First-principles data

- La2Ni2SnSiN2 (P4mm): r²SCAN bulk elastic modulus 127 GPa
- cubic CrRh3 (Pm-3m): PBEsol cell length a 3.739 angstrom, ρ 11.46 g/cm³, mean NN distance 2.644 angstrom, shortest Rh nearest-neighbour distance 2.644 angstrom, longest center-to-vertex distance in the Rh coordination polyhedron 2.644 angstrom
- tetragonal Y3Fe2B2N3 (I4/mmm), FM spin arrangement: MS1 magnetic moment per atom 0.25 μB per atom
- hexagonal FeCo7 (P-6m2): HSE06 (remark: doubtful: the cell isn't fully relaxed) E_form -0.10 eV/atom
- hexagonal Sc5Ge3 (P63/mcm), under uniaxial strain of +0.8% in the [1-100] direction: PBEsol density of electronic states g(E) within roughly 0.4 eV on either side of the Fermi level 0.678 states/eV per atom, strain energy E_s 0.742 meV/atom, uniaxial normal stress (compression negative) 1.498 GPa
- Ru5Rh (C2/m), -1.2% biaxial strain in the (001) plane: PBEsol volume per atom 13.1 A^3/atom
- In3GaN3Sb (P3m1): LDA (remark: doubtful: it includes the strain energy of another functional's geometry) E_form -0.12 eV/atom
- triclinic C11H20N2O3 (P1), P = 4 GPa: r2SCAN+D4 volume per atom 6.9 A^3/atom [lab value: C11H20N2O3 (P1) at ambient pressure: volume = 8.64 Å³/atom (298 K, diffraction)]
- C16H4Cl4N4 (P-1), at 1.5 GPa: r2SCAN+D3(BJ) volume per atom 11.4 A^3/atom [lab value: C16H4Cl4N4 (P-1) at ambient pressure: volume = 12.89 Å³/atom (296 K, diffraction)]
- rhombohedral Ga7NAs6 (R3m): PET-OMat-S (machine-learned potential) shear modulus (VRH average) 28.99 GPa, Young's modulus (Voigt–Reuss–Hill average) 75.33 GPa, elastic tensor component C11 95.76 GPa, elastic tensor component C12 55.50 GPa, elastic tensor component C13 30.34 GPa, elastic tensor component C33 139.7 GPa
- Cs2CaSnO4 (P-1), P-1 order: HSE12s (remark: doubtful: it includes the strain energy of another functional's geometry) relative energy E_rel (reference: P2/m ordering) -18.48 meV/atom
- tetragonal Ni5Au (P4/mmm): HSE06 (remark: doubtful) volume per atom 12.4 A^3/atom
- trigonal ordered Cd0.5Hg0.5S0.25Se0.75 (P3m1): PET-MAD-S 1.6 (machine-learned potential) shear modulus (VRH average) 15.57 GPa, Young's modulus (Voigt–Reuss–Hill average) 42.25 GPa, elastic tensor component C11 71.31 GPa, elastic tensor component C12 40.26 GPa, elastic tensor component C13 35.03 GPa, elastic tensor component C33 80.00 GPa
- trigonal KNiRhCl6 (P-31m): OFR2 maximum site-projected spin moment 1.369 μ_B
- C12H8AuN5O3 (C2), +1.5% biaxial strain in the (001) plane, other dimensions held: LDA calculated VBM–CBM gap 1.09 eV
- Lu3CuGeS7 (P63), at 5 GPa: HSE06 calculated min. direct gap 2.824 eV
- rhombohedral Sr2AsCl (R-3m): SevenNet-l3i5 (machine-learned potential) shear modulus (VRH average) 13.37 GPa, Young's modulus (Voigt–Reuss–Hill average) 35.11 GPa, elastic tensor component C11 48.12 GPa, elastic tensor component C12 22.64 GPa, elastic tensor component C13 22.53 GPa, elastic tensor component C33 50.36 GPa
- C6H2B2Cl2O4 (P-1), at 4 GPa: rVV10 CBM effective mass 1.28 mₑ
- monoclinic Sc3Au2Al4 (C2/m): SevenNet-0 (machine-learned potential) bulk elastic modulus 81 GPa
- tolbachite (CuCl2) (C2/m): rev-vdW-DF2 density of electronic states g(E) within roughly 0.2 eV on either side of the Fermi level 0.431 states/eV per atom, avg. Fermi velocity v_F 1.685 10⁵ m/s, spin polarization near E_F -6.64 %, maximum site-projected spin moment 0.450 μ_B [lab value: ordered moment = 0.5 μB (for Cu, at 2 K, by neutron diffraction, on a powder)]
- tetragonal CuIn5 (P4/mmm), ε_biax = -4.5% in the (100) plane, all other strains zero: PBEsol calculated VBM–CBM gap 0.00 eV
- triclinic Al2Si4Se11 (P-1): r2SCAN+D3(BJ) calculated min. direct gap 1.977 eV
- trigonal HgInTeI (P3m1), (0001) in-plane biaxial strain of +1.6%: MGGAC CBM effective mass 0.19 mₑ
- trigonal ordered In0.5Al0.5N (P-3m1): AFQMC atomisation energy per atom 4.471 eV/atom
- C24H20O4 (P21/c), at 4 GPa: r2SCAN+D4 calculated VBM–CBM gap 0.24 eV
- PrMo2Si2C (P4/mmm): vdW-DF3-opt1 density of electronic states g(E) within roughly 0.2 eV on either side of the Fermi level 0.517 states/eV per atom
- SrFeRhAs2 (F222), I-4m2 order: r²SCAN density of electronic states g(E) within roughly 0.4 eV on either side of the Fermi level 0.462 states/eV per atom
- triclinic ordered ZnAs0.75P1.25 (P1): HSE06 E_form -0.27 eV/atom
- B2 IrAl (Pm-3m), under uniaxial strain of +3% in the [110] direction: SCAN calculated VBM–CBM gap 0.00 eV
- high tridymite (SiO2), strained +2.4% in shear between [1-100] and [0001]: HSE06+BSE lowest direct exciton binding energy 1.378 eV, refractive index at 589 nm including excitonic effects 1.496 [lab value: unstrained SiO2 (tridymite, P63/mmc): refractive index = 1.47 (high-temperature form); unstrained SiO2 (α-quartz, P3121): exciton binding energy = 0.6 eV (single crystal, approximate, absorption edge minus first exciton peak)]
- cubic CSe2 (Pa-3), P = 2 GPa: r2SCAN+rVV10 cell length a 6.714 angstrom, ρ 3.730 g/cm³, mean NN distance 1.689 angstrom, shortest C nearest-neighbour distance 1.689 angstrom, longest center-to-vertex distance in the C coordination polyhedron 1.689 angstrom, dilatation ΔV/V -14.07 %
- monoclinic Co3Ni2Cu2 (C2/m): HSE06 magnetic moment per atom 1.10 μB per atom